DFT results

Calculations on Cu2Li (P-3m1) with r²SCAN yield an E_form of 0.02 eV atom⁻¹.
With SevenNet-0+D3(BJ) (machine-learned potential), we obtain for Sb2S3 (C2/m) a volume of 23.1 Å³/atom. In experiments on Sb2S3 (Pnma), the volume is 24.16 Å³/atom (diffraction).
Calculations on ordered In0.5Al0.5Sb (P3m1) (+1.8% shear deformation between [11-20] and [0001]) with PBEsol (remark: without LO-TO splitting) yield a highest Γ-point phonon frequency of 304 cm⁻¹.
Calculations on ordered ZnSe0.5Te0.5 (P3m1) with GW (G0W0 from PBE) yield a calculated VBM–CBM gap of 1.19 eV. Experimentally, ZnSe0.5Te0.5 (alloy, F-43m) has a band gap of 2.3 eV.
With PET-OMat-S (machine-learned potential), we obtain for SnGeSi4N8 (Pm) (-3% biaxial strain parallel to (001), zero out-of-plane strain) an energy relative to the unstrained structure of 26.54 meV per atom and a ⟨σ∥⟩ (tension positive) of -12.70 GPa.
With PBEsol, we obtain for Sc3Si6N11 (P4bm) a mass per unit volume of 3.357 g/cm^3, an average nearest-neighbor distance ⟨dNN⟩ of 1.781 angstrom, a lattice parameter along the a axis of 9.696 angstrom, a lattice parameter c of 4.814 angstrom and a first-shell ⟨d⟩ at the Sc site of 2.329 angstrom.
With PBEsol, we obtain for Na2PbGeS4 (C2/m) a D(E) averaged from about 0.2 eV below to about 0.2 eV above EF of 0.242 states/eV per atom.
Calculations on Hf2Ba2Se3Te3 (P-6m2) with PBE yield an E_form of -1.35 eV atom⁻¹.